DFT results

rev-vdW-DF2 gives a neutral phosphorus-site vacancy (V(P)) in ordered Al0.75In0.25P (P-43m) (cell size N_atoms = 32) a calculated widest gap near the Fermi level of 1.144 eV and a calculated gap between filled and empty levels of 0.000 eV. LDA predicts that HfSn3O8 (Pmmm) has a calculated widest gap near the Fermi level of 1.222 eV and a calculated gap between filled and empty levels of 1.222 eV. PBE0@PBE predicts that ordered MoS1.25Se0.75 (P3m1) has a calculated widest gap near the Fermi level of 1.667 eV and a calculated gap between filled and empty levels of 1.667 eV. HSE06 predicts that ScSnSe2I (I-4m2) has a calculated widest gap near the Fermi level of 1.102 eV and a calculated gap between filled and empty levels of 1.102 eV. PBE predicts that a neutral oxygen-site vacancy (V(O)) (site 2 of 2) in Ti3Sr2BaO9 (P-3m1) (cell size N_atoms = 30) (remark: doubtful) has a calculated widest gap near the Fermi level of 1.746 eV. PBE predicts that substitutional aluminum on the germanium site (Al(Ge)) (site 2 of 3) in SnGe3Si2N8 (Pm) (site fraction 1/6) (remark: doubtful: the moment doesn't fit the electron count, so bands are partly filled on this k-mesh) has a calculated widest gap near the Fermi level of 2.108 eV and a calculated gap between filled and empty levels of 0.000 eV. PBE gives Sb substituting for Lu in elpasolite Cs2LiLuCl6 (1 in 4) a calculated widest gap near the Fermi level of 3.746 eV and a calculated gap between filled and empty levels of 3.746 eV. r2SCAN predicts that a neutral oxygen-site vacancy (V(O)) (5-fold site) in MnLiKO2 (C2/m) (cell size N_atoms = 30) has a calculated widest gap near the Fermi level of 0.977 eV and a calculated gap between filled and empty levels of 0.977 eV. rSCAN gives a neutral tellurium-site vacancy (V(Te)) in a sheet of WSeTe (cell size N_atoms = 36) a calculated widest gap near the Fermi level of 1.170 eV and a calculated gap between filled and empty levels of 1.170 eV. LDA gives Ga3P2Sb (I-4m2) a calculated widest gap near the Fermi level of 0.406 eV and a calculated gap between filled and empty levels of 0.406 eV. Experiment gives Ga3P2Sb (alloy, F-43m) a band gap of 1.65 eV (film). PBE+D3(BJ) gives ordered Sb2Se1.5Te1.5 (P-1) a calculated widest gap near the Fermi level of 0.238 eV and a calculated gap between filled and empty levels of 0.238 eV. As measured, Sb2Se1.5Te1.5 (alloy) has an optical gap of 0.09 eV (optical properties). r2SCAN predicts that substitutional fluorine on the oxygen site (F(O)) (site 3 of 5) in SiO2 (silicon(IV) oxide) (C2) (site fraction 1/16) has a calculated widest gap near the Fermi level of 3.826 eV and a calculated gap between filled and empty levels of 0.000 eV. Experimentally, undoped SiO2 (hexagonal, P3121) has a band gap of 8.9 eV (direct). PBEsol predicts that ordered Ge0.2Si0.8 (Cm) has a calculated widest gap near the Fermi level of 0.427 eV and a calculated gap between filled and empty levels of 0.427 eV. In experiments on Ge0.2Si0.8 (alloy, amorphous), the optical gap is 1.62 eV (film, hydrogenated (a-Si1-xGex:H), glow discharge). LDA gives Br substituting for S in MgIn2S4 (I41/amd) (1 in 16) a calculated widest gap near the Fermi level of 1.474 eV and a calculated gap between filled and empty levels of 0.000 eV. RPBE predicts that substitutional scandium on the titanium site (Sc(Ti)) in TiSiN2O (P21) (16.7% Sc substitution) has a calculated widest gap near the Fermi level of 2.520 eV and a calculated gap between filled and empty levels of 0.000 eV. PBE+D3(BJ) predicts that a neutral tellurium-on-selenium antisite (Te(Se)) in Bi2Te2Se (R3m) (cell size N_atoms = 35) has a calculated widest gap near the Fermi level of 0.335 eV and a calculated gap between filled and empty levels of 0.335 eV. Measurements on Bi2Te2Se (R-3m) find a band gap of 0.3 eV (n-type).